## W$_2$B (I4/mcm), -1.5% isotropic strain within the (110) plane
DFT-PBEsol results
remark: without LO-TO splitting
highest-frequency Γ mode without LO–TO splitting: 621 cm-1

## CuSnBi (P63mc), at 2 GPa
DFT-r2SCAN results
relative volume change: -3.651 %

## Pd$_4$S (P$\bar{4}$2$_1$c)
DFT-HSE06 results
V/N: 14.8 Å^3/atom

## ZnCd$_2$MgSe$_4$ (P$\bar{4}$2m)
DFT (LDA) results
electron effective mass: 0.08 m0

## Ru$_4$Ca$_2$Sr$_2$Si$_3$Ge (I4mm)
optB88-vdW results
density of states within about 0.4 eV of the Fermi energy: 0.437 states/eV per atom

## HfSiO$_4$ (P$\bar{4}$2$_1$m)
DFT-r2SCAN results
wavenumber of the lowest-lying optical phonon at the Brillouin zone centre (negative if imaginary): 88.16 cm-1

## CdMgS$_2$ (R3m), under an applied pressure of 6 GPa
DFT-PBEsol results
V/N: 21.7 Å^3/atom

## berndtite (SnS$_2$) (P$\bar{3}$m1), (0001) biaxial strain, ε$_∥$ = -4.5%, ε$_⊥$ = 0
rev-vdW-DF2 results
ΔE vs. the undeformed cell: 50.99 meV per atom
half-trace of the in-plane stress tensor (compression negative): -8.600 GPa

## In5NSb4 (I-4)
DFT-PBEsol results
incompressibility: 53 GPa

## AlCuY$_2$ (Fm$\bar{3}$m)
MS-PBEl results
V/N: 22.9 Å^3/atom

## Bi$_2$ScSbS$_6$ (P1), +1.2% uniaxial strain parallel to [001]
DFT-r2SCAN results
remark: without LO-TO splitting
highest-frequency Γ mode without LO–TO splitting: 355 cm-1

## NiCo$_3$Te$_8$ (R$\bar{3}$)
PET-OMat-S (machine-learned potential) results
shear sound speed (polycrystalline): 2.365 km/s
θ$_D$ from elastic constants: 282.6 K

## 2H-AlP, under an applied pressure of 2 GPa
DFT-PBEsol results
calculated E$_{gap}$: 1.79 eV
experiment: AlP (F-43m) at ambient pressure: band gap 2.45 eV (300 K, indirect)

## wurtzite BN, [1$\bar{1}$00], [11$\bar{2}$0] shear strain component = +2.25%
optPBE-vdW results
remark: without LO-TO splitting
highest-frequency Γ mode without LO–TO splitting: 1114 cm-1
experiment: unstrained BN (hexagonal, AA' stacking, P63/mmc): highest zone-centre phonon 1367 cm⁻¹ (infrared spectroscopy)

## Zr3RhCu2Al3 (P-62m)
MACE-MPA-0 (machine-learned potential) results
G$_{Hill}$: 53.05 GPa
VRH Young's modulus: 137.6 GPa
elastic constant C$_{11}$: 172.1 GPa
elastic constant C$_{12}$: 69.52 GPa
elastic constant C$_{13}$: 94.04 GPa
elastic constant C$_{33}$: 158.2 GPa

## AlGa$_4$PN$_3$Sb (Cm)
r2SCAN+SOC results
remark: doubtful: it includes the strain energy of another functional's geometry
enthalpy of mixing ΔH$_{mix}$ from the Imm2 end members Ga$_4$AlP$_4$Sb and Ga$_4$AlN$_4$Sb: 94.93 meV per atom

## Ca2NiPtGa (Imm2), at 6 GPa
MACE-MPA-0 (machine-learned potential) results
wavenumber of the lowest-lying optical phonon at the Brillouin zone centre (negative if imaginary): 95.35 cm-1

## IrTa$_3$Zr$_2$ (R$\bar{3}$m)
DFT-r2SCAN results
density of states within about 0.2 eV of the Fermi energy: 0.389 states/eV per atom
Drude plasma energy ħω_p averaged over directions: 3.516 eV
in-plane Drude plasma frequency: 3.272 eV
c-axis Drude plasma frequency: 3.959 eV
ρ × λ (directional average): 21.27 10⁻¹⁶ Ω m²
(ρλ)_ab: 24.68 10⁻¹⁶ Ω m²

## Sn5SiC2 (R3m)
PET-OMat-S (machine-learned potential) results
remark: without LO-TO splitting
highest-frequency Γ mode without LO–TO splitting: 560 cm-1

## Cd$_2$SeTe (P$\bar{4}$m2)
DFT-r2SCAN results
lattice constant a: 4.494 angstrom
lattice parameter c: 6.327 angstrom
mass per unit volume: 5.605 g/cm^3
average nearest-neighbor distance ⟨d$_{NN}$⟩: 2.717 angstrom
mean interatomic distance between cadmium and its 4 nearest neighbouring atoms: 2.750 angstrom

## SnAu$_4$Ge$_3$As$_4$ (P1)
r2SCAN+D3(BJ)-ATM results
V/N: 22.2 Å^3/atom

## Cu2Au2Ag (C2/c), -0.75% biaxial strain in the (001) plane
DFT-PBEsol results
remark: without LO-TO splitting
highest-frequency Γ mode without LO–TO splitting: 212 cm-1

## Mn (R$\bar{3}$m)
DFT-r2SCAN results
lattice constant a: 2.457 angstrom
lattice parameter c: 17.93 angstrom
mass per unit volume: 8.755 g/cm^3
average nearest-neighbor distance ⟨d$_{NN}$⟩: 2.443 angstrom
minimum first-shell distance around Mn: 2.443 angstrom
longest Mn–X distance (X = first-shell neighbor): 2.457 angstrom
experiment: Mn (α, I-43m): density 7.43 g/cm³ (298 K)

## Zr2GaO (Cm)
DFT-PBEsol results
calculated E$_{gap}$: 0.00 eV

## Al$_7$Nb (P2/m)
DFT (LDA) results
V/N: 15.8 Å^3/atom

## TaIr2Ni (P4/mmm)
DFT-PBEsol results
V/N: 13.9 Å^3/atom

## LiCsI$_2$ (P4/nmm), +3% uniaxial strain parallel to [001]
GAM results
ΔE vs. the undeformed cell: 1.917 meV per atom
σ$_{uniaxial}$ (tensile > 0): 0.520 GPa

## VNa$_3$S$_3$Se (R3m), in the Ag$_3$VS$_3$Se lattice
DSH results
calculated minimum vertical band gap: 4.976 eV

## CoMo$_2$Ti (Imm2)
DFT-r2SCAN results
lattice constant a: 3.157 angstrom
lattice parameter b: 4.362 angstrom
lattice parameter c: 8.466 angstrom
mass per unit volume: 8.509 g/cm^3
average nearest-neighbor distance ⟨d$_{NN}$⟩: 2.617 angstrom

## OsSi$_4$Sb$_4$ (P1)
DFT-HSE06 results
calculated minimum vertical band gap: 1.632 eV

## AlCuCl$_4$ (C2)
evGW0@PBEsol results
calculated E$_{gap}$: 5.47 eV
experiment: AlCuCl4 (P-42c): optical gap 4.3 eV (powder, diffuse reflectance edge)

## PbIrRuO$_6$ (P312), under an applied pressure of 8 GPa
DFT-PBEsol results
density of states within about 0.2 eV of the Fermi energy: 0.549 states/eV per atom
electron spin polarization in an energy window around E$_F$: 36.22 %
largest local spin magnetic moment μ$_{spin}$: 0.574 Bohr magnetons